Calculations on Ti2SnC (R3m) with PBEsol yield a DOS near E_F (about ±0.2 eV) of 0.411 states/eV per atom and an average Fermi velocity of 4.759 10⁵ m/s.
Calculations on tetragonal LaPtZnAl2 (I4mm, no. 107) (in the unit cell of SrPtZnAl2) with HSE06 yield a DOS near E_F (about ±0.2 eV) of 0.503 states/eV per atom.
With r2SCAN, we obtain for rhombohedral Fe2NiTe3 (R-3c, no. 167) a V/N of 17.5 Å3/atom.
With PBEsol, we obtain for tetragonal Rb2ZnGeTe4 (I-42m, no. 121) a bulk elastic modulus of 19 GPa.
With SevenNet-0 (machine-learned potential), we obtain for CuGaAl (F-43m) a V/N of 16.0 Å3/atom.
Calculations on monoclinic PbHfO3 (C2/m, no. 12) with SOGGA11-X yield a calculated lowest direct band-gap energy E_dir of 5.591 eV. As measured, PbHfO3 (perovskite, Pbam) has a band gap of 3.4 eV (optical measurement).
Calculations on tetragonal NiIn2 (P4/mmm, no. 123) with PET-OMat-S (machine-learned potential) yield a bulk elastic modulus of 74 GPa.
With PBEsol, we obtain for orthorhombic InAl2SbAs2 (Immm, no. 71) a mass density of 5.676 g/cm³, an avg. NN distance r_NN of 2.626 Å, an a-axis lattice constant of 3.803 Å, a unit-cell edge length b of 5.613 Å, a c of 12.07 Å and an average Sb-site bond length (6 nearest neighbors) of 2.885 Å.
Calculations on trigonal Sr3OS2 (P-3m1, no. 164) with mBEEF yield a conduction-band effective mass of 0.48 m_0.
With GFN1-xTB (tight binding), we obtain for orthorhombic Cu2ZnI2Cl2 (Cmm2, no. 35) a conduction-band effective mass of 0.29 m_0.
With PET-MAD-S 1.6 (machine-learned potential), we obtain for YCuIn3 (I4mm) an elastic stiffness c44 of 21.09 GPa, a ν (Hill average) of 0.337, a longitudinal sound speed in the polycrystalline material of 3.821 km/s, a polycrystalline transverse sound velocity of 1.895 km/s and a Debye temperature Θ_D from the average sound velocity of 224.2 K.
Calculations on hexagonal ScPt2Zn3 (P6/mmm, no. 191) with PET-MAD-S 1.6 (machine-learned potential) yield an elastic stiffness c44 of 53.56 GPa, a ν (Hill average) of 0.333, a longitudinal sound speed in the polycrystalline material of 4.291 km/s, a polycrystalline transverse sound velocity of 2.145 km/s and a Debye temperature Θ_D from the average sound velocity of 283.3 K.
With r2SCAN, we obtain for monoclinic ordered Mo0.25W0.75O3 (Pm, no. 6) ((001) in-plane biaxial strain of +0.8%) a lowest optical phonon frequency at Γ (imaginary shown as negative) of -149.5 cm-1.
With PBEsol, we obtain for orthorhombic CaLaRu4P4 (Cmmm, no. 65) (remark: doubtful: it relaxed to a cell whose proportions differ from the given one's by over 8%) a longitudinal sound speed in the polycrystalline material of 5.760 km/s, a polycrystalline transverse sound velocity of 3.476 km/s and a Debye temperature Θ_D from the average sound velocity of 452.1 K.
With PBEsol, we obtain for tetragonal NbCrC2 (P4/mmm, no. 123) a DOS near E_F (about ±0.4 eV) of 0.625 states/eV per atom, an electron spin polarization in an energy window around E_F of 37.92 %, a highest Gamma-point phonon wavenumber of the calculated cell of 669.6 cm-1, a largest on-site spin moment of 1.646 μ_B and an E_mix (ref. NbC and CrC, both Fm-3m) of 125.1 meV/atom.
With r2SCAN, we obtain for Ba3GaO5 (I4/mcm) an E_f of -2.50 eV atom⁻¹.